First-principles data

LDA (VWN)+U run on CrOCl, sheet finished: maximum site-projected spin moment = 2.697 Bohr magnetons
GGA-PBEsol run on orthorhombic Ti2Mo5Co (space group Pmmm) finished: atomic volume = 14.7 Å3/atom
HSE run on K2TlNbO4 (space group I-42m) finished: calculated band-gap energy = 4.92 eV
PET-OMat-S (machine-learned potential) run on NiWO4 (space group P2/c), +3% uniaxial strain along [010] finished: atomic volume = 11.3 Å3/atom; vs observed: unstrained NiWO4 (P2/c): volume 10.65 Å³/atom (diffraction)
r²SCAN run on perovskite KNiF3 (space group Pm-3m), +0.75% biaxial strain in the (001) plane finished: maximum site-projected spin moment = 1.705 Bohr magnetons, ΔE vs. the undeformed cell = 0.576 meV/atom, average in-plane stress (σxx + σyy)/2 (tensile > 0) = 1.419 GPa; vs observed: unstrained KNiF3 (perovskite, Pm-3m): ordered moment 2.2 μB (for Ni)
r²SCAN run on tetragonal Sc3CuO (space group P4/mbm) finished: R at 589 nm = 48.15 %, index of refraction at 589 nm = 2.494, 589 nm extinction coefficient = 2.652, index of refraction at 193 nm = 1.124, 193 nm extinction coefficient = 1.704
AM05 run on tetragonal YScAu2Cd2 (space group P4/mmm), +1.5% biaxial strain in the (110) plane finished: calculated band-gap energy = 0.00 eV
SCAN run on cubic PdAu (space group Fd-3m) (remark: doubtful: the k-mesh, or the interpolation on it, may be too coarse) finished: N(E) within ~0.4 eV of EF = 0.806 states/eV per atom
SG4 run on monoclinic BaCuSbTe3 (space group P21/m) finished: electron effective mass m* = 0.19 m0
SevenNet-l3i5 (machine-learned potential) run on hexagonal ZnTe (space group P6422) finished: atomic volume = 26.6 Å3/atom; vs observed: ZnTe (F-43m): volume 28.22 Å³/atom (diffraction)
r2SCAN+rVV10 run on cubic NiFe (space group Pm-3m) (remark: doubtful: it includes the strain energy of another functional's geometry) finished: formation enthalpy = 0.04 eV per atom
GGA-PBEsol run on tetragonal MnNi5Ga4 (space group P4/mmm) (remark: without LO-TO splitting) finished: top zone-centre optical mode = 263 cm-1
GGA-PBEsol run on AuPd4 (space group I4/mmm) finished: N(E) within ~0.2 eV of EF = 1.716 states/eV per atom
r²SCAN run on PrAg7O12 (space group Im-3), +1.5% uniaxial strain along [110] finished: atomic volume = 12.1 Å3/atom
PET-OMat-S (machine-learned potential) run on monoclinic LuScC3N6 (space group Cm) finished: bulk modulus B = 110 GPa
GGA-PBEsol run on rhombohedral SrMg2V2O8 (space group R3m) finished: formation enthalpy = -2.55 eV per atom